{"formula": "Na2S5", "sg": "C2/m", "xc": "PBEsol", "V/N [A^3/atom]": 20, "experiment": "Na2S5 (Pnma): volume 23.19 Å³/atom (diffraction)"}
{"formula": "MgCd3STe3", "sg": "Pm", "xc": "r2SCAN", "V/N [A^3/atom]": 32}
{"formula": "Ta2Se", "sg": "P4/nmm", "case": "uniaxial strain ε = +0.8% along [100]", "xc": "rVV10", "V/N [A^3/atom]": 20, "experiment": "unstrained Ta2Se (P4/nmm): volume 18.67 Å³/atom (diffraction)"}
{"formula": "CaSn2S3", "sg": "I4/mmm", "xc": "PET-OMAD-S (machine-learned potential)", "V/N [A^3/atom]": 23}
{"formula": "Al5P2AsN2", "sg": "I-4m2", "case": "under an applied pressure of 3 GPa", "xc": "HSE06", "V/N [A^3/atom]": 16}
{"formula": "MgCdZn5Se7", "sg": "R3m", "xc": "PET-OMat-S (machine-learned potential)", "V/N [A^3/atom]": 25}
{"formula": "2H-AuAlO2", "xc": "MACE-MPA-0 (machine-learned potential)", "V/N [A^3/atom]": 12}
{"formula": "LiCuH", "sg": "P4/mmm", "xc": "r2SCAN", "V/N [A^3/atom]": 9}
{"formula": "TiNbSb", "sg": "I4/mmm", "xc": "rev-vdW-DF2", "V/N [A^3/atom]": 20}
{"formula": "In3V2NiSe6", "sg": "P-62m", "xc": "PBEsol", "V/N [A^3/atom]": 21}
{"formula": "AgZr2Sn", "sg": "I4/mmm", "xc": "PBEsol", "V/N [A^3/atom]": 20}
{"formula": "TiCrMo", "sg": "Imma", "xc": "HSE06", "V/N [A^3/atom]": 15}
{"formula": "Zr3PtSe8", "sg": "P-3m1", "xc": "HSE06+D3(BJ)", "V/N [A^3/atom]": 23}
{"formula": "Mo4MgGeC2", "sg": "P-6m2", "xc": "LDA", "V/N [A^3/atom]": 13}
{"formula": "KHS", "sg": "I4mm", "xc": "PBEsol", "V/N [A^3/atom]": 25}
{"formula": "Zn4Si", "sg": "I-42m", "xc": "r2SCAN", "V/N [A^3/atom]": 17}
{"formula": "Be3CdS2Se2", "sg": "R3m", "xc": "SevenNet-l3i5 (machine-learned potential)", "V/N [A^3/atom]": 18}
{"formula": "Ta3NbAu", "sg": "Cm", "xc": "PBEsol", "V/N [A^3/atom]": 18}
{"formula": "RbNaO", "sg": "R-3m", "xc": "PBEsol", "remark": "doubtful: two programs disagree under PBEsol", "V/N [A^3/atom]": 23}
{"formula": "TiSb2", "sg": "P4/nmm", "xc": "PET-OMAD-S (machine-learned potential)", "V/N [A^3/atom]": 22, "experiment": "TiSb2 (I4/mcm): volume 21.42 Å³/atom (293 K, diffraction)"}
{"formula": "MoNi4", "sg": "I4/m", "case": "+1.5% biaxial strain in the (001) plane", "xc": "PBEsol", "V/N [A^3/atom]": 11, "experiment": "unstrained MoNi4 (I4/m): volume 11.66 Å³/atom (diffraction)"}
{"formula": "TiNb2Mo3", "sg": "P4/mmm", "xc": "r2SCAN", "V/N [A^3/atom]": 16}
{"formula": "CuF3", "sg": "R-3c", "xc": "HSE06", "remark": "doubtful", "V/N [A^3/atom]": 13}
{"formula": "Ni2Al", "sg": "I4/mcm", "case": "under an applied pressure of 8 GPa", "xc": "HSE06", "V/N [A^3/atom]": 11}
{"formula": "K2Pd2PtTe4", "sg": "C2/m", "xc": "LDA", "remark": "doubtful: it relaxed to a cell whose proportions differ from the given one's by over 8%", "V/N [A^3/atom]": 27}
{"formula": "BaSrCo2Ga2Sn4", "sg": "Amm2", "xc": "r²SCAN+rVV10", "V/N [A^3/atom]": 23}
{"formula": "Na3RbAg2Bi2", "sg": "Pm", "xc": "r2SCAN", "V/N [A^3/atom]": 31}
{"formula": "Ta2TiC3", "sg": "I4/mmm", "xc": "PBEsol", "V/N [A^3/atom]": 11}
{"formula": "Hf2ZrSeTe5", "sg": "P3m1", "case": "under an applied pressure of 6 GPa", "xc": "rVV10", "V/N [A^3/atom]": 27}
{"formula": "In2GaSe3", "sg": "C2/m", "xc": "LDA", "V/N [A^3/atom]": 26}
{"formula": "Ti3ReCo2", "sg": "P4/mmm", "xc": "HSE06", "V/N [A^3/atom]": 14}
{"formula": "NiRh2Zn3", "sg": "P4/mmm", "xc": "WC", "V/N [A^3/atom]": 13}